crystal & space group & case & functional & remark & result & lab value \\
\hline
PbMgSe2 & P-6m2 & - & r²SCAN+rVV10 & - & mass per unit volume 4.874 g/cc; mean nearest-neighbour distance 2.648 angstrom; unit cell dimension a 4.230 angstrom; c 17.12 angstrom; average Mg-site bond length (3 nearest neighbors) 2.466 angstrom & - \\
Co3Cu & Cmmm, orthorhombic & - & PBE & - & mass per unit volume 8.954 g/cc; mean nearest-neighbour distance 2.495 angstrom; unit cell dimension a 5.010 angstrom; b 7.130 angstrom; c 2.495 angstrom; average Cu-site bond length (12 nearest neighbors) 2.507 angstrom & - \\
Ga2Al2SiO8 & C2/m, monoclinic & - & PBEsol & - & mass per unit volume 4.491 g/cc; mean nearest-neighbour distance 1.816 angstrom; unit cell dimension a 12.00 angstrom; b 2.894 angstrom; c 9.188 angstrom; conventional unit-cell parameter β 125.9 deg & - \\
Cu2Cl3 & R-3c, rhombohedral & - & LDA & - & mass per unit volume 4.573 g/cc; mean nearest-neighbour distance 2.365 angstrom; unit cell dimension a 5.984 angstrom; c 16.40 angstrom; average Cu-site bond length (6 nearest neighbors) 2.408 angstrom & - \\
WHfO5 & I4mm, tetragonal & - & PBE & - & mass per unit volume 5.324 g/cc; mean nearest-neighbour distance 1.881 angstrom; unit cell dimension a 5.334 angstrom; c 9.700 angstrom; average Hf-site bond length (5 nearest neighbors) 2.025 angstrom & - \\
Pb2CaBaO6 & P4/mmm, tetragonal & - & PBEsol & - & mass per unit volume 7.482 g/cc; mean nearest-neighbour distance 2.292 angstrom; unit cell dimension a 6.003 angstrom; c 4.236 angstrom; average Pb-site bond length (6 nearest neighbors) 2.122 angstrom & - \\
In4Se & P-421c & - & PBEsol & - & mass per unit volume 7.019 g/cc; mean nearest-neighbour distance 2.985 angstrom; unit cell dimension a 6.381 angstrom; c 6.254 angstrom; average Se-site bond length (8 nearest neighbors) 3.016 angstrom & - \\
3C-SiC & F-43m & +1% uniaxial strain along [001] & r2SCAN & - & mass per unit volume 3.207 g/cc; mean nearest-neighbour distance 1.889 angstrom; d_min(Si–first shell) 1.889 angstrom; longest Si–X distance (X = first-shell neighbor) 1.889 angstrom; mean transverse normal strain -0.237 % & unstrained SiC (3C, F-43m): density 3.21 g/cm³ \\
PdCoSbAs & Pmm2, orthorhombic & - & r2SCAN & - & mass per unit volume 8.840 g/cc; mean nearest-neighbour distance 2.494 angstrom; average Sb-site bond length (6 nearest neighbors) 2.621 angstrom & - \\
zinc-blende HfN & - & (110) in-plane biaxial strain of +1% & PBEsol & - & mass per unit volume 10.89 g/cc; mean nearest-neighbour distance 2.117 angstrom; d_min(N–first shell) 2.117 angstrom; longest N–X distance (X = first-shell neighbor) 2.124 angstrom; out-of-plane strain normal to (110) -0.864 % & unstrained HfN (cubic, Fm-3m): density 13.8 g/cm³ (298 K) \\
Ge2S3Se & Imm2, orthorhombic & - & PBEsol & - & mass per unit volume 4.467 g/cc; mean nearest-neighbour distance 2.430 angstrom; unit cell dimension a 6.841 angstrom; b 7.056 angstrom; c 9.870 angstrom; average Ge-site bond length (6 nearest neighbors) 2.451 angstrom & - \\
MoBiI & P-6m2 & - & rev-vdW-DF2 & - & mass per unit volume 9.293 g/cc; mean nearest-neighbour distance 2.851 angstrom; unit cell dimension a 3.444 angstrom; c 15.02 angstrom; average Bi-site bond length (3 nearest neighbors) 2.884 angstrom & - \\
TaBiPb2O6 & P4/mmm, tetragonal & - & PBEsol & - & mass per unit volume 9.969 g/cc; mean nearest-neighbour distance 2.222 angstrom; unit cell dimension a 4.210 angstrom; c 8.461 angstrom; average Ta-site bond length (2 nearest neighbors) 1.925 angstrom & - \\
GeSi3O8 & P312 & P312 order with 38% unlike pairs & PBEsol & - & mass per unit volume 2.429 g/cc; mean nearest-neighbour distance 1.631 angstrom; unit cell dimension a 5.067 angstrom; c 17.51 angstrom & - \\
Ga3Al2N3As2 & R3m & - & LDA & - & mass per unit volume 5.139 g/cc; mean nearest-neighbour distance 2.048 angstrom; unit cell dimension a 3.403 angstrom; c 43.98 angstrom; average N-site bond length (4 nearest neighbors) 2.008 angstrom & - \\
Sn3NbS8 & P-6m2, hexagonal & - & PBE+D3(BJ) & - & mass per unit volume 4.641 g/cc; mean nearest-neighbour distance 2.580 angstrom; unit cell dimension a 3.518 angstrom; c 23.55 angstrom; average S-site bond length (3 nearest neighbors) 2.580 angstrom & - \\
Sn7PbO8 & Cm & - & rev-vdW-DF2 & - & mass per unit volume 6.686 g/cc; mean nearest-neighbour distance 2.165 angstrom; unit cell dimension a 5.124 angstrom; b 4.665 angstrom; c 24.23 angstrom; conventional unit-cell parameter β 90.75 deg & - \\
InN & - & - & r2SCAN & - & mass per unit volume 6.859 g/cc; mean nearest-neighbour distance 2.161 angstrom; unit cell dimension a 3.548 angstrom; c 5.722 angstrom; average In-site bond length (4 nearest neighbors) 2.164 angstrom & density 6.88 g/cm³, a = 3.548, c = 5.703 Å \\
Sn2In3Pt3 & Pm, monoclinic & - & PBEsol & - & mass per unit volume 11.82 g/cc; mean nearest-neighbour distance 2.708 angstrom; unit cell dimension a 6.222 angstrom; b 3.855 angstrom; c 6.851 angstrom; conventional unit-cell parameter β 93.93 deg & - \\
YLu & P-6m2, hexagonal & - & LDA & - & mass per unit volume 7.771 g/cc; mean nearest-neighbour distance 3.355 angstrom; unit cell dimension a 3.481 angstrom; c 5.372 angstrom; average Lu-site bond length (12 nearest neighbors) 3.418 angstrom & - \\
K2SeO & P-6m2 & - & PBE & - & mass per unit volume 2.615 g/cc; mean nearest-neighbour distance 2.553 angstrom; unit cell dimension a 4.874 angstrom; c 10.69 angstrom; average K-site bond length (6 nearest neighbors) 3.135 angstrom & - \\
Zn2BaB2 & I4/mmm, tetragonal & - & PBE & - & mass per unit volume 5.543 g/cc; mean nearest-neighbour distance 2.430 angstrom; unit cell dimension a 3.885 angstrom; c 11.50 angstrom; average Zn-site bond length (4 nearest neighbors) 2.214 angstrom & - \\
Mg6Sb3As & R-3m, rhombohedral & - & r2SCAN & - & mass per unit volume 3.549 g/cc; mean nearest-neighbour distance 2.735 angstrom; unit cell dimension a 9.061 angstrom; c 11.57 angstrom; average Mg-site bond length (8 nearest neighbors) 3.035 angstrom & - \\
FeRuCTe & Pmn2_1, orthorhombic & - & PBEsol & not the ground state & mass per unit volume 8.396 g/cc; mean nearest-neighbour distance 2.037 angstrom; unit cell dimension a 3.225 angstrom; b 6.381 angstrom; c 5.700 angstrom; average Te-site bond length (6 nearest neighbors) 2.809 angstrom & - \\
ZrFe2PbO6 & R3, rhombohedral & - & PBE & - & mass per unit volume 6.840 g/cc; mean nearest-neighbour distance 2.029 angstrom; unit cell dimension a 5.456 angstrom; c 14.30 angstrom; average Pb-site bond length (3 nearest neighbors) 2.477 angstrom & - \\
AlIn4N4As & Imm2, orthorhombic & - & PBE & - & mass per unit volume 6.058 g/cc; mean nearest-neighbour distance 2.172 angstrom; unit cell dimension a 3.595 angstrom; b 3.612 angstrom; c 26.06 angstrom; average N-site bond length (4 nearest neighbors) 2.147 angstrom & - \\
AsPN2Cl4 & Cm, monoclinic & - & PBE+D3(BJ) & - & mass per unit volume 2.404 g/cc; mean nearest-neighbour distance 1.860 angstrom; unit cell dimension a 6.661 angstrom; b 11.49 angstrom; c 4.975 angstrom; conventional unit-cell parameter β 90.36 deg & - \\
Co2GdKO6 & P4/mmm, tetragonal & - & PBEsol & - & mass per unit volume 6.500 g/cc; mean nearest-neighbour distance 2.006 angstrom; unit cell dimension a 5.393 angstrom; c 3.603 angstrom; average Gd-site bond length (12 nearest neighbors) 2.559 angstrom & - \\
W2VTa & Pmmm, orthorhombic & - & r2SCAN & - & mass per unit volume 15.78 g/cc; mean nearest-neighbour distance 2.733 angstrom; unit cell dimension a 3.162 angstrom; b 4.459 angstrom; c 4.476 angstrom; average V-site bond length (8 nearest neighbors) 2.737 angstrom & - \\
Al4As3Sb & Pmm2, orthorhombic & - & PBEsol & - & mass per unit volume 3.865 g/cc; unit cell dimension a 4.105 angstrom; b 8.220 angstrom; c 5.786 angstrom; average Al-site bond length (4 nearest neighbors) 2.514 angstrom & - \\
WMoS4 & P-6m2, hexagonal & - & rev-vdW-DF2 & - & mass per unit volume 6.305 g/cc; mean nearest-neighbour distance 2.413 angstrom; unit cell dimension a 3.169 angstrom; c 12.36 angstrom; average W-site bond length (6 nearest neighbors) 2.416 angstrom & - \\
α-PbO2-type SnO2 & - & - & PBEsol & - & mass per unit volume 6.992 g/cc; mean nearest-neighbour distance 2.041 angstrom; unit cell dimension a 4.743 angstrom; b 5.751 angstrom; c 5.248 angstrom; average Sn-site bond length (6 nearest neighbors) 2.074 angstrom & a = 4.714, b = 5.727, c = 5.214 Å (powder, X-ray diffraction, on the paper's own axes); SnO2 (cassiterite, P42/mnm): density 6.9 g/cm³ (average for mineral) \\